{"compound": "Ta2NbCN2", "space_group": "P3m1", "method": "PW91", "density of states within about 0.2 eV of the Fermi energy [states/eV per atom]": 0.409}
{"compound": "Fe3Co4PtPd4", "space_group": "Pmm2", "system": "(010) plane strained biaxially by -2.25%", "method": "MACE-MPA-0 (machine-learned potential)", "strain-induced change in total energy [meV atom⁻¹]": 10.89, "average in-plane stress (tensile positive) [GPa]": -5.999}
{"compound": "InGaSb2", "space_group": "P3m1", "system": "P = 1.5 GPa", "method": "PET-OMAD-S (machine-learned potential)", "remark": "without LO-TO splitting", "highest Γ-point phonon frequency [1/cm]": 205}
{"compound": "RbCl", "space_group": "P63/mmc", "method": "PBE+D3(BJ)", "volume [Å³ per atom]": 45, "lab value": "RbCl (Fm-3m): volume = 35.63 Å³/atom (diffraction)"}
{"compound": "Zn4TeSe2S", "space_group": "P-42m", "method": "HSE", "theoretical minimum direct energy gap [eV]": 1.848}
{"compound": "NiCu5", "space_group": "C2/m", "system": "(001) plane strained biaxially by +1%", "method": "EAM (force field)", "strain-induced change in total energy [meV atom⁻¹]": 1.988, "average in-plane stress (tensile positive) [GPa]": 2.669}
{"compound": "CuAu-type InGaP2", "method": "LDA", "B_0 [GPa]": 79}
{"compound": "SrCaHf2O6", "space_group": "Imm2", "method": "revPBE", "remark": "doubtful: it includes the strain energy of another functional's geometry", "enthalpy of formation [eV atom⁻¹]": -3.1}
{"compound": "In2PAs", "space_group": "R-3m", "method": "GFN1-xTB (tight binding)", "C44 [GPa]": 95.72, "VRH Poisson's ratio": 0.314, "isotropic aggregate V_P [km/s]": 4.597, "polycrystalline shear wave velocity [km/s]": 2.393, "Debye characteristic temperature from elastic data [K]": 295.6}
{"compound": "NiMn", "space_group": "P4/mmm", "method": "LDA", "maximum spin magnetic moment on a single atom [μB]": 2.556}
{"compound": "BC2As", "space_group": "Pmm2", "system": "(100) plane strained biaxially by +2%", "method": "GGA-PBEsol", "lattice parameter along the a axis [Å]": 2.915, "b lattice parameter [Å]": 2.997, "lattice parameter c [Å]": 4.346, "theoretical density [g/cm^3]": 4.799, "⟨d_NN⟩ [Å]": 1.773, "distance from boron to the closest atom in its first coordination shell [Å]": 1.717}
{"compound": "CdHgZnS3", "space_group": "P3m1", "method": "GGA-PBE", "lowest q = 0 optical phonon frequency ν_opt (minus sign if imaginary) [1/cm]": 29.86}